Computed values

Crystal & Space group & Case & Functional & Remark & Result & measured \\
\hline
MgCd$_{4}$Hg$_{3}$S$_{8}$ & P3m1, trigonal & - & DSH & - & computed widest gap near the Fermi level 1.736 eV; computed gap between filled and empty levels 1.736 eV & - \\
HfGe$_{2}$Si$_{3}$N$_{8}$ & R$\bar{3}$m, rhombohedral & In atom occupying a Si lattice site (InSi), sublattice concentration 1/6 & DFT-HSE06 & - & computed widest gap near the Fermi level 2.071 eV; computed gap between filled and empty levels 0.000 eV & - \\
Ga$_{2}$S$_{2}$Se & I4$_{1}$md, tetragonal & neutral missing S atom (VS), supercell of 40 atoms & SG4 & - & computed widest gap near the Fermi level 1.876 eV; computed gap between filled and empty levels 1.876 eV & - \\
Be$_{2}$La$_{2}$O$_{5}$ & C2/c, monoclinic & F atom occupying an O lattice site (FO) (site 3 of 4), sublattice concentration 1/20 & DFT-PBEsol & - & computed widest gap near the Fermi level 3.936 eV; computed gap between filled and empty levels 0.000 eV & - \\
Hg$_{3}$ZrS$_{2}$Cl$_{6}$ & P2$_{1}$/c, monoclinic & neutral missing Zr atom (VZr), supercell of 48 atoms & DFT-HSE06 & doubtful: the cell, or its vacuum, may be too small for this result & computed widest gap near the Fermi level 2.766 eV; computed gap between filled and empty levels 0.567 eV & - \\
Ruddlesden-Popper strontium orthotitanate & - & Br atom occupying an O lattice site (BrO) (next to 1 Ti), sublattice concentration 1/20 & WC & - & computed widest gap near the Fermi level 2.317 eV; computed gap between filled and empty levels 0.000 eV & undoped Sr2TiO4 (I4/mmm): band gap 3.25 eV (powder, photoelectrochemical photocurrent spectrum) \\
CoAl$_{2}$S$_{4}$ & I4$_{1}$/amd, tetragonal & Ge atom occupying an Al lattice site (GeAl), sublattice concentration 1/8 & DFT-HSE06 & not the ground state; doubtful: the moment doesn't fit the electron count, so bands are partly filled on this k-mesh & computed widest gap near the Fermi level 0.716 eV; computed gap between filled and empty levels 0.000 eV; net spin moment of the cell 11.5 μB; largest spin moment on one atom 2.544 μB & - \\
RbCrC$_{2}$O$_{6}$ & R$\bar{3}$, rhombohedral & B atom occupying a C lattice site (BC), sublattice concentration 1/8 & evGW@r²SCAN & - & computed widest gap near the Fermi level 3.069 eV; computed gap between filled and empty levels 2.520 eV & - \\